Calculated properties

When VCo2Zn [I4/mmm] is calculated with r2SCAN meta-GGA, the theoretical band gap is 0.00 eV.
When Ba6ZrO8 [Fm-3m] is calculated with DFT (PBEsol), the lowest zone-center optical phonon frequency (negative if imaginary) is 23.88 cm⁻¹, the κl,avg (300 K) is 1.703 W/m-K and the directionally averaged lattice thermal conductivity at 300 K without isotope scattering is 1.704 W/m-K.
We ran r²SCAN+D3(BJ) on In₂N [R3̄m, no. 166] and found that its density of states N(E) averaged over approximately EF ± 0.2 eV is 0.239 states/eV per atom.
We ran PBEsol+SOC on Pt5Li [P4/mmm] and found that its density of states N(E) averaged over approximately EF ± 0.2 eV is 1.270 states/eV per atom.
When LaCuGa2Al [Imm2] (on the lattice of LaPtGa2Al) is calculated with DFT (PBEsol), the density of states N(E) averaged over approximately EF ± 0.2 eV is 0.285 states/eV per atom, the Drude plasma energy ħω_p averaged over directions is 4.258 eV and the product of resistivity and electron mean free path, averaged over directions is 19.28 10⁻¹⁶ Ω m².
When Ba₂CN₂BrI [Cm, no. 8] (under an applied pressure of 1.5 GPa) is calculated with SOGGA, the V/N is 25.9 Å^3/atom.
When CoB [Pnma, no. 62] is calculated with PET-OMat-S (machine-learned potential) (remark: without LO-TO splitting), the highest phonon wavenumber at q = 0 (without LO–TO splitting) is 696 cm⁻¹.
We ran HSE06 hybrid DFT on ScFrO₂ [I4̄2d, no. 122] and found that its elastic stiffness coefficient c13 is 39.67 GPa, its elastic stiffness coefficient c33 is 58.49 GPa, its elastic stiffness coefficient c44 is 9.81 GPa, its polycrystalline Poisson's ratio ν (Hill average) is 0.364, its polycrystalline longitudinal elastic wave velocity vl is 3.438 km/s and its aggregate shear-wave velocity VS is 1.589 km/s.
We ran OFR2 on VTa₂Si₂C₅ [P3m1, no. 156] and found that its V/N is 12.0 Å^3/atom.
We ran r2SCAN meta-GGA on HP-Bi₂O₃ ((0001) in-plane biaxial strain of +0.8%) and found that its strain along the (0001) plane normal is -0.123 %.
When solid hydrogen peroxide (HO) [P41212] is calculated with rVV10, the V/N is 7.6 Å^3/atom. Experiment gives HO (P41212) a volume of 8.24 Å³/atom (diffraction).
When ordered K₀.₅Li₀.₅AlSi [P4mm, no. 99] is calculated with r2SCAN meta-GGA, the V/N is 23.0 Å^3/atom.
When MnK₂I₅Br [I4mm, no. 107] is calculated with DFT (PBEsol), the lowest zone-center optical phonon frequency (negative if imaginary) is -28.91 cm⁻¹.
We ran SevenNet-l3i5+D3(BJ) (machine-learned potential) on ordered InSiTe₀.₅S₂.₅ [Cm, no. 8] and found that its V/N is 23.0 Å^3/atom.
When Ca2ScN3 [Immm] is calculated with r2SCAN meta-GGA (remark: doubtful: a missing or small moment may come from starting with too little spin, or none), the ρ(300 K) is 32.5 micro-ohm cm.
We ran r2SCAN meta-GGA on ordered Hf₀.₅Ti₁.₅CN [I4/mmm, no. 139] and found that its e-ph resistivity at 300 K (I ∥ ab) is 23.85 micro-ohm cm, its phonon-limited resistivity along the c axis at 300 K is 15.55 micro-ohm cm, its electron-phonon coupling parameter is 0.587 and its electronic mean free path at T = 300 K is 5.424 nm.